Computed values

1. Cd2Sn2S3Se [#8], fixed Pb2Sn2S3Se cell: r²SCAN calculated smallest direct gap 1.104 eV
2. zinc monoxide, +4.5% shear deformation between [0001] and [1-100]: GGA-PBEsol calculated smallest direct gap 0.696 eV; vs measured: unstrained ZnO (P63mc): band gap 3.2 eV (bulk)
3. FrYTe2 [P63/mmc]: HISS calculated smallest direct gap 2.806 eV
4. Na2Pd3O4 [Immm], +2% uniaxial strain along [001], other dimensions held: HSE calculated smallest direct gap 1.943 eV, strain energy 1.627 meV per atom, uniaxial stress σ (positive in tension) 2.055 GPa
5. ScGa2AlN4 [#38], +1.5% uniaxial strain parallel to [100]: DD-RSH-CAM calculated smallest direct gap 4.193 eV
6. wurtzite boron monophosphide: DD-PBE0 calculated smallest direct gap 3.457 eV; vs measured: BP (F-43m): smallest direct gap 4.25 eV (film, photo- and electroreflectance)
7. SnGe4Si [#44], at 4.5 GPa: GW (G₀W₀@r2SCAN) calculated smallest direct gap 0.766 eV
8. CsSnH [#40], +1.5% shear deformation between [010] and [100]: DD-r2SCANH calculated smallest direct gap 1.481 eV
9. magnesium metaborate [#66]: B3LYP calculated smallest direct gap 7.800 eV
10. CsMg4Bi3 [#123]: HSE calculated smallest direct gap 1.275 eV
11. beta-hafnium nitride bromide: GW (G₀W₀@r2SCAN) calculated smallest direct gap 3.578 eV
12. K2CaSn2S4 [C2/m], +1.2% biaxial strain in the (100) plane: HSE calculated smallest direct gap 1.662 eV